trigonal cadmium zinc selenide (CdZnSe2) in P3m1, (11-20) surface plane, film thickness 10.3 Å
functional: DFT (PBE)
VBM depth below vacuum: 5.71 eV

orthorhombic GeN2Sn in Ima2, (010) surface plane, film thickness 7.7 Å
functional: r2SCAN meta-GGA
VBM depth below vacuum: 4.86 eV

Mg4ZnO5 in C2/m, (110) surface, 8.5 Å film
functional: DFT (PBE)
VBM depth below vacuum: 4.94 eV

BiSbS3 in R3m, sheet, 2 layers
functional: PBE+D3(BJ)
remark: doubtful
VBM depth below vacuum: 5.81 eV

tetragonal indium gallium telluride (In3GaTe4) in I-42m, (100) surface plane, film thickness 12.4 Å
functional: r2SCAN meta-GGA
VBM depth below vacuum: 5.18 eV

wurtzite InN in P63mc, (11-20) surface, 7.1 Å film
functional: r2SCAN meta-GGA
VBM depth below vacuum: 5.53 eV

rock salt MgS, (001) surface plane, film thickness 10.4 Å
functional: HSE06@PBE
VBM depth below vacuum: 6.27 eV

orthorhombic Br2NiO2Ti in Pmm2, 2D sheet, layer number N = 1
functional: rev-vdW-DF2
remark: doubtful
VBM depth below vacuum: 6.15 eV

rhombohedral PbSSnTe in R3m, (11-20) surface plane, film thickness 6.6 Å
functional: DFT-LDA
VBM depth below vacuum: 4.53 eV

CdHgSSe in R3m, (11-20) surface, 4.3 Å film
functional: DFT (PBE)
VBM depth below vacuum: 5.69 eV

monoclinic F2H4N2Sn in C2/m, 2D sheet, layer number N = 1
functional: vdW-DF-C09
VBM depth below vacuum: 6.14 eV

orthorhombic As2NiTe2Zn in Pmn21, (110) surface plane, film thickness 8.2 Å
functional: DFT (PBEsol)
VBM depth below vacuum: 4.93 eV

monoclinic Ge2SSe in P21/m, 2D sheet, 2-layer stack
functional: PBE0@PBE
VBM depth below vacuum: 5.25 eV
observed: Ge2SSe (alloy, Pnma): ionisation energy 5.6 eV (XPS)

rhombohedral scandium aluminum nitride (ScAlN2) in R-3m, (10-10) surface plane, film thickness 5.3 Å
functional: DFT (PBEsol)
VBM depth below vacuum: 4.48 eV

orthorhombic zirconium titanium oxide (ZrTiO4) in Pmc21, (110) surface plane, film thickness 7.1 Å
functional: DFT (PBE)
VBM depth below vacuum: 7.45 eV

indium oxide (In2O3), (0001)-oriented film, ca. 10 Å thick, outermost indium exchanged for yttrium
functional: PBE0@PBE
VBM depth below vacuum: 5.29 eV

GeTe, (10-10)-oriented film, ca. 7 Å thick, outermost tellurium exchanged for sulfur
functional: DFT (PBE)
VBM depth below vacuum: 4.88 eV

sinoite (N2OSi2), (010) surface plane, film thickness 8.3 Å
functional: HSE06 hybrid DFT
VBM depth below vacuum: 7.48 eV

rhombohedral lead tin sulfide (PbSnS2) in R-3m, (10-10) surface plane, film thickness 4.8 Å
functional: DFT-LDA
VBM depth below vacuum: 5.16 eV

R-Nb2O5 in C2/m, (100) surface, 19.4 Å film
functional: HSE06@PBE
VBM depth below vacuum: 7.06 eV
observed: Nb2O5 (phase not stated): ionisation energy 7.79 eV

β-AsBiO4, (001) surface plane, film thickness 8.7 Å
functional: DFT (PBEsol)
VBM depth below vacuum: 7.26 eV

HSi3, 2D sheet, Cl-terminated in place of the outermost H
functional: HSE06 hybrid DFT
VBM depth below vacuum: 6.31 eV

rhombohedral OSSr2 in R-3m, (11-20) surface plane, film thickness 7.9 Å
functional: HSE06@PBE
VBM depth below vacuum: 4.96 eV

tetragonal cadmium zinc telluride (Cd2ZnTe3) in I-4m2, (100) surface plane, film thickness 6.8 Å
functional: DFT (PBE)
VBM depth below vacuum: 5.23 eV

2H delafossite AlCuO2, (11-20) surface plane, film thickness 4.3 Å
functional: WC
VBM depth below vacuum: 4.85 eV

orthorhombic AsB3N2 in Imm2, (100) surface plane, film thickness 8.6 Å
functional: DFT (PBE)
VBM depth below vacuum: 5.72 eV

trigonal AsBrZr in P3m1, 2D sheet, 3-layer stack
functional: DFT-LDA
remark: doubtful
VBM depth below vacuum: 4.41 eV

orthorhombic lithium bismuth iodide (LiBiI4) in Imma, (110) surface plane, film thickness 9.4 Å
functional: DFT (PBE)
VBM depth below vacuum: 6.24 eV

orthorhombic Ge2N2O in Cmc21, (010) surface plane, film thickness 8.8 Å
functional: HSE06@PBE
VBM depth below vacuum: 7.47 eV

tetragonal Sc2Se2Te in I-4m2, (100) surface plane, film thickness 8.2 Å
functional: DFT (PBE)
VBM depth below vacuum: 5.37 eV

In2S2Se in C2, (100) surface, 14.8 Å film
functional: DFT (PBE)
VBM depth below vacuum: 5.92 eV

molybdenum selenide (MoSe2), Fe replacing Mo in a sheet, 25% Fe substitution
functional: HSE06 hybrid DFT
remark: doubtful: the k-points may have missed a band edge, or a crossing of bands
VBM depth below vacuum: 5.32 eV